DFT results

r2SCAN predicts that Al₂S₂Se (Imm2, no. 44) has a calculated smallest direct gap of 1.647 eV. WC predicts that wurtzite zinc telluride (P6₃mc, no. 186) (+2.4% biaxial strain in the (0001) plane, other dimensions held) has a calculated smallest direct gap of 0.932 eV. In the lab, ZnTe (P63mc) shows a band gap of 2.3 eV (nanostructure, micro-photoluminescence of single nanowires at room temperature).